Calculated properties

| Crystal | Symmetry | Case | measured | Functional | Remark | Result |
|---|---|---|---|---|---|---|
| cubic perovskite lanthanum aluminum oxide | - | - | LaAlO3 (R-3c): band gap = 5.6 eV (single crystal, optical measurement) | PBE | - | calculated minimum direct band gap 3.648 eV |
| CuPS2 | Pnma, no. 62 | - | - | optB88-vdW | - | calculated minimum direct band gap 0.382 eV |
| chalcopyrite lithium indium ditelluride | - | +1.5% equibiaxial strain in (001) | unstrained LiInTe2 (chalcopyrite, I-42d): band gap = 1.46 eV | HSE06 | - | calculated minimum direct band gap 2.100 eV |
| zirconium titanate (ZrTiO4) | P4/mmm, no. 123 | - | ZrTiO4 (alloy, Pbcn): band gap = 3.65 eV (diffuse reflectance at room temperature) | HSEsol | - | calculated minimum direct band gap 2.915 eV |
| magnesium monoxide (MgO) | Fm-3m, no. 225 | - | band gap = 7.6 eV | PBE0@PBE | - | calculated minimum direct band gap 6.915 eV |
| CdCa5O6 | Cm, no. 8 | - | - | LDA | - | calculated minimum direct band gap 2.383 eV |
| half-Heusler PtTiGe | - | uniaxially strained by +2.4% along [001] | - | r2SCANh | - | calculated minimum direct band gap 2.431 eV |
| GaInTe2 | P3m1, no. 156 | - | - | HSE03 | - | calculated minimum direct band gap 0.573 eV |
| Zn4TeSe3 | P-43m, no. 215 | - | - | HSE06@PBE | - | calculated minimum direct band gap 2.051 eV |
| Zr2SrBaO6 | Amm2, no. 38 | - | - | HSE06 | - | calculated minimum direct band gap 5.188 eV |
| yttrium orthochromite (YCrO3) | R-3c, no. 167 | - | YCrO3 (orthorhombic perovskite, Pnma): ordered moment = 2.45 μB (for Cr, 12 K, neutron powder diffraction) | B3LYP | - | calculated minimum direct band gap 4.478 eV; maximum local spin moment 2.366 μB |
| GaSc4YN6 | Cmmm, no. 65 | - | - | HSE03 | - | calculated minimum direct band gap 1.235 eV |
| ZnMgAl4O8 | F-43m, no. 216 | -2% equibiaxial strain in (111) | - | HSE06@PBE | - | calculated minimum direct band gap 6.309 eV |
| YNbO4 | I-4m2 | at 12 GPa | YNbO4 (C2/c): optical gap = 4.4 eV (at an unstated temperature, from Tauc plots of transmittance, on a single crystal) | HSE06@PBE | - | calculated minimum direct band gap 4.419 eV |
| naquite (iron monosilicide) | - | - | smallest direct gap = 0.07 eV (cubic FeSi (B20), single crystal, 7 K, spectroscopic ellipsometry) | GW (G0W0@PBEsol) | doubtful: the step to a band edge, which was taken from another method's bands, may not hold here | calculated minimum direct band gap 0.187 eV |
| trigonal caesium antimony chloride | P321, no. 150 | at p = 2 GPa | Cs3Sb2Cl9 (orthorhombic beta phase, Pnma) at ambient pressure: optical gap = 2.98 eV (UV-vis diffuse reflectance) | HSE06@PBE | - | calculated minimum direct band gap 2.725 eV |
| germanium oxide (GeO2) | C2221, no. 20 | +2% equibiaxial strain in (001) | unstrained GeO2 (rutile, P42/mnm): band gap = 4.68 eV (10 K, optical absorption) | r2SCAN | - | calculated minimum direct band gap 4.116 eV |
| Al3YLa2O9 | P4/mmm, no. 123 | - | - | PBEsol | - | calculated minimum direct band gap 3.459 eV |
| AlInPSb | Pmm2, no. 25 | - | - | GLLB-SC | - | calculated minimum direct band gap 0.772 eV |
| lutetium dititanate (Lu2Ti2O7) | Fd-3m, no. 227 | cell parameters taken from Lu2Hf2O7 | - | HSE06 | - | calculated minimum direct band gap 4.132 eV |
| NbTaLi2O6 | C2, no. 5 | uniaxially strained by +1.2% along [010] | - | HSE06@PBE | - | calculated minimum direct band gap 5.830 eV |
| GeSi2N4 | Pm, no. 6 | -3% equibiaxial strain in (100) | - | GFN1-xTB (tight binding) | - | calculated minimum direct band gap 4.159 eV |
| Ti2ZrHfO8 | Pmm2, no. 25 | - | - | r2SCAN | - | calculated minimum direct band gap 2.701 eV |
| Ga5P2As3 | Imm2, no. 44 | uniaxially strained by -1% along [010] | unstrained GaAs0.6P0.4 (alloy, F-43m): band gap = 1.91 eV (300 K) | PBEsol+D3 | - | calculated minimum direct band gap 1.020 eV |
| Cu3NbSe2S2 | Cmm2 | - | - | MS2 | - | calculated minimum direct band gap 2.028 eV |
| Al2B2N3P | Pmm2 | - | - | GW (G0W0@PBEsol) | - | calculated minimum direct band gap 2.310 eV |
| antimony(III) selenide (Sb2Se3) | - | sheet, +1% in-plane biaxial strain | - | PBEsol+D3 | - | calculated minimum direct band gap 0.812 eV |
| Ti2CaBaO6 | Pmm2, no. 25 | cell parameters taken from BaSrTi2O6 | - | PBEsol+U | - | calculated minimum direct band gap 2.536 eV |
| Mo2S3Se | Pmn21, no. 31 | - | - | r2SCAN+rVV10 | - | calculated minimum direct band gap 1.420 eV |
| Sr2BaPAs | P4mm, no. 99 | - | - | PBE | - | calculated minimum direct band gap 1.256 eV |
| SnGeO3 | C2/m, no. 12 | +0.75% equibiaxial strain in (001) | - | PBE0@PBE | - | calculated minimum direct band gap 2.378 eV |
| SnSi4C5 | P3m1, no. 156 | [0001] axis strained by +2%, remaining dimensions unchanged | - | WC | - | calculated minimum direct band gap 2.284 eV |